First-principles data

compound; symmetry; system; experimental value; method; remark; result
MgHgBe2Te4; P3m1; on the lattice of CdHgBe2Te4; -; GW (G₀W₀@HSE06); -; computed smallest valence-to-conduction band gap at the same k-point 1.923 eV
FeMoAl; P-3m1; -; -; DFT-r2SCAN; not the ground state; "near-Fermi-level density of states (DOS, window half-width ≈ 0.4 eV) 0.562 states/eV per atom; DOS spin polarization near EF 7.77 %; Γ-point frequency of the computational cell's topmost phonon branch 382.8 1/cm; maximum spin magnetic moment on a single atom 2.283 μ_B; ΔE_mix vs. P-3m1 Fe2Al and P-3m1 Mo2Al 140.8 meV atom⁻¹"
ζ′-Au5Sn; -; +1.5% uniaxial strain along [0001]; "unstrained Au5Sn (ζ', hcp, R32): density = 17.08 g/cm³; unstrained Au5Sn (R32): a = 5.092, c = 14.333 Å (diffraction)"; DFT-r2SCAN; -; "unit-cell parameter a 5.103 Å; c lattice constant 14.74 Å; theoretical density 16.54 g/cm^3; average distance from each atom to its closest neighbor 2.927 Å; min. Sn–1NN distance 2.946 Å; longest Sn–X distance (X = first-shell neighbor) 2.994 Å"
InN; F-43m; -4.5% biaxial strain in the (110) plane; unstrained InN (zincblende, F-43m): band gap = 0.61 eV (direct); DFT-PBEsol; -; computed energy gap 0.00 eV
Pd5ZnAs; P4/mmm; on the lattice of Pd5ZnP; -; DFT-PBEsol; -; near-Fermi-level density of states (DOS, window half-width ≈ 0.2 eV) 0.404 states/eV per atom
KIrS2; P6_3/mmc; -; -; DFT-r2SCAN; -; volume 20.1 Å^3/atom
Cd2HgZnTe4; R3m; -; -; DFT-PBEsol; -; computed energy gap 0.22 eV
Sn2PtS4Se2; C2/m; -1% biaxial strain in the (100) plane; -; rVV10; -; volume 23.2 Å^3/atom